First-principles data

formula & space group & system & functional & result & measured \\
\hline
K$_3$O(N$_3$) & P4/mbm, no. 127 & compare: mixture & LDA against the same mixture & formation energy with respect to competing phases (LDA) 45 meV atom⁻¹ & - \\
NbMoN & P4/nmm, no. 129 & - & r²SCAN & calculated density 9.04 g/cm^3; energy relative to competing phases -11 meV atom⁻¹; density of states at the Fermi energy 0.271 per eV per atom & - \\
Rb$_2$KInF$_6$ & C2/c, no. 15 & - & r²SCAN & calculated density 3.47 g/cm^3; energy relative to competing phases 33 meV atom⁻¹; E$_{coh}$ 3.96 eV atom⁻¹ & - \\
LuMnRhPd & F-43m & - & r²SCAN & mean atomic volume 17 Å³/atom & - \\
Na$_2$Ta$_5$S$_{12}$ & P31m, no. 157 & - & r²SCAN & formation enthalpy -1.2 eV atom⁻¹ & - \\
double perovskite Cs$_2$AgInBr$_6$ & Fm$\bar{3}$m, no. 225 & - & HSE & computed energy band gap 1.3 eV & optical gap 2.36 eV (powder, diffuse reflectance) \\
K5UP4 & Cmc21, #36 & - & GGA-PBE & mean atomic volume 39 Å³/atom & - \\
Nb2Br7F3 & C2 & - & an optimally tuned hybrid with spin-orbit coupling & computed energy band gap 3.8 eV & - \\
BiTaO$_4$ & Cmc2$_1$, no. 36 & - & r2SCANh & computed E$_g$ (direct) 4.30 eV; calculated density 9.11 g/cm^3; energy relative to competing phases 25 meV atom⁻¹ & BiTaO4 (phase not stated): density 9.149 g/cm³ (from XRD lattice parameters); BiTaO4 (P-1): band gap 3.06 eV (powder, UV-vis diffuse reflectance) \\
HgTiO$_3$ & R$\bar{3}$c, no. 167 & - & HSE & computed energy band gap 2.8 eV & - \\
Fe2AlB2 & Cmmm & transition: Curie & PBE linear response & Weiss constant θ from linear-response J$_{ij}$ 703 K; linear-response magnon bandwidth W 716 meV & - \\
CaMg$_4$ZnP$_4$ & Pm, no. 6 & - & HSE & computed E$_g$ (direct) 1.99 eV & - \\
N-phase NaNbO$_3$ & - & - & r²SCAN & shear modulus of elasticity 52.7 GPa; Young's modulus 138 GPa & - \\
CsK2TaS4 & Cmc21 & - & HSE & computed energy band gap 3.6 eV & - \\
PTeO$_3$F$_3$ & P4$_1$, no. 76 & - & r²SCAN & ε$_{elec}$ from r2SCAN 2.26 & - \\
La$_2$TiVO$_6$ & P2$_1$/c, no. 14 & - & r²SCAN & computed E$_g$ (direct) 0.69 eV & - \\
Heusler Ru2NbGa & Fm-3m & - & GGA-PBEsol & mean atomic volume 14 Å³/atom & - \\
Al$_2$(HPO$_4$)(H$_2$PO$_4$)(PO$_4$) & P1, no. 1 & - & r²SCAN & computed energy band gap 6.2 eV & - \\
NO$_2$ & P$\bar{3}$m1, no. 164 & - & r2SCAN+rVV10 & formation enthalpy -0.1 eV atom⁻¹ & - \\
LiAgPdI$_6$ & C2, no. 5 & - & r2SCAN+rVV10 & calculated density 5.69 g/cm^3; energy relative to competing phases 12 meV atom⁻¹; E$_{coh}$ 2.44 eV atom⁻¹ & - \\
Ti$_2$CrH$_6$ & I4/mmm, no. 139 & - & GGA-PBE & magnetic moment per atom 0.0 μB/atom & - \\
KAg$_2$AcTe$_4$ & I4mm, no. 107 & - & r2SCAN+rVV10 & computed energy band gap 0.0 eV & - \\
Ta$_5$W$_3$PdS & P4/nmm, no. 129 & - & GGA-PBE & magnetic moment per atom 0.0 μB/atom & - \\
Cs2Cu3ZrF12 & R-3m & - & r²SCAN & computed energy band gap 1.3 eV & - \\
MnBeAs & P4/nmm, no. 129 & - & r2SCAN+rVV10 & mean atomic volume 14 Å³/atom & - \\
K$_2$SnF$_6$ & P2$_1$/c, no. 14 & - & r²SCAN & calculated density 2.89 g/cm^3; energy relative to competing phases 21 meV atom⁻¹; E$_{coh}$ 4.11 eV atom⁻¹ & - \\
CoSbSe & Pmn2$_1$, no. 31 & - & HSE & computed E$_g$ (direct) 0.73 eV & - \\
Cs$_2$K$_2$AuBi & P$\bar{6}$m2, no. 187 & - & r2SCAN+rVV10 & computed energy band gap 0.9 eV & - \\
CsP$_2$ & R$\bar{3}$m, no. 166 & without spin polarization & r²SCAN & formation enthalpy -0.5 eV atom⁻¹ & - \\
Cs$_5$AuSe$_2$ & P4/nmm, no. 129 & - & r²SCAN & mean atomic volume 48 Å³/atom & - \\
KLaRe2O6 & Pmma & - & r²SCAN & calculated density 8.57 g/cm^3; E$_{coh}$ 5.90 eV atom⁻¹ & - \\
MgB$_2$O$_4$ & C2/c, no. 15 & - & r2SCAN+rVV10 & calculated density 2.73 g/cm^3; energy relative to competing phases 74 meV atom⁻¹; E$_{coh}$ 6.41 eV atom⁻¹ & - \\